{"compound": "ZrSn2S3Se3", "space_group": "P3m1", "system": "+0.5% biaxial strain in the (0001) plane", "method": "PET-OMat-S+D3(BJ) (machine-learned potential)", "volume [Å³/atom]": 24.2}
{"compound": "rhombohedral Ca2LaTaSe6", "space_group": "R-3, no. 148", "method": "r2SCAN meta-GGA", "volume [Å³/atom]": 28.8}
{"compound": "rhombohedral NbS2", "space_group": "R-3m, no. 166", "method": "r2SCAN+D3(BJ)", "volume [Å³/atom]": 19.8}
{"compound": "LiO", "space_group": "Pnma", "method": "WC", "volume [Å³/atom]": 8.3, "expt.": "LiO (P63/mmc): volume 8.47 Å³/atom (diffraction)"}
{"compound": "LaSbO4", "space_group": "I41/a", "method": "r2SCAN+D3(BJ)", "volume [Å³/atom]": 14.2}
{"compound": "cubic GdPd2In", "space_group": "Fm-3m, no. 225", "system": "+1% (001) biaxial strain", "method": "optB88-vdW+U", "volume [Å³/atom]": 20.1, "expt.": "unstrained GdPd2In (Fm-3m): volume 19.27 Å³/atom (diffraction)"}
{"compound": "trigonal AuSnBi", "space_group": "P3m1, no. 156", "method": "r2SCAN meta-GGA", "volume [Å³/atom]": 26.8}
{"compound": "orthorhombic La2PtNiZn4", "space_group": "Amm2, no. 38", "method": "DFT (PBEsol)", "volume [Å³/atom]": 18.7}